Calculated properties

[r²SCAN] MoO2 (001) in Fd-3m, #227, 8.1 Å film: electron affinity = 4.14 eV
[GGA-PBE] zincblende InAs: volume = 30.0 Å³ per atom [observed: volume = 27.79 Å³/atom (diffraction)]
[GGA-PBEsol] Hf2Zr3Si2N3 in Immm, #71: density = 8.312 g/cm³, mean distance to the nearest neighbour = 2.327 Å, lattice constant a = 3.362 Å, lattice constant b = 5.005 Å, lattice constant c = 17.30 Å, mean distance from Si to its 6 nearest neighbours = 2.535 Å
[GGA-PBEsol] HfTi4N5 (001) in I4/m, #87, 4.3 Å film: theoretical band gap = 0.00 eV
[GGA-PBEsol] MgSnN2 (11-20) in P3m1, #156, 5.1 Å film: mean distance to the nearest neighbour = 2.006 Å, distance between the film's outermost nuclei = 3.489 Å, shortest distance between two atoms = 1.953 Å
[GGA-PBEsol] GaAl5As6 in P3m1, neutral As vacancy (site 6 of 6), 36-atom cell, from the pure elements: defect formation energy = 3.69 eV
[PET-OMat-S (machine-learned potential)] Ge2SeTe in Cm, #8: shear modulus (Hill average) = 20.44 GPa, Young's modulus (Hill average) = 50.85 GPa, Poisson's ratio (Hill average) = 0.244, longitudinal speed of sound in a polycrystal = 3.290 km/s, transverse speed of sound in a polycrystal = 1.914 km/s, elastic Debye temperature = 212.9 K
[GGA-PBE] rocksalt ScSe (001) in Fm-3m, #225, 8.1 Å film (remark: doubtful: it includes the strain energy of another functional's geometry): surface energy = 0.30 J/m²
[GGA-PBE] AlGa7P7Sb in Cm, #8: energy of formation = -0.36 eV per atom
[rVV10] WMo3Te8 in Imm2, #44, neutral Te vacancy defect (site 3 of 4), 24-atom cell: mean outward shift of the defect site's first shell of neighbours = -0.084 Å, largest shift of a host atom = 0.100 Å
[SevenNet-l3i5 (machine-learned potential)] Ta3Nb3Fe7 in R3m, #160: energy of formation = -0.21 eV per atom
[rev-vdW-DF2] TiAsI in P3m1, #156, freestanding sheet, 1 layer: theoretical smallest direct gap = 0.841 eV
[GGA-PBE] Ba2AlAs (010) in Amm2, #38, 10.2 Å film: surface energy = 0.60 J/m²
[GGA-PBE] Ca2CuO2Cl2 in I4/mmm, (100) surface, 9.6 Å film: work function = 4.47 eV
[AM05] Li4Au2SiSn in R3m, #160, neutral Au vacancy defect (11-fold site), 32-atom cell, from the pure elements (remark: doubtful: it includes the strain energy of another functional's geometry): defect formation energy = 1.75 eV
[GGA-PBE] VAlO3 in R3c, #161: lattice constant a = 4.951 Å, lattice constant c = 13.46 Å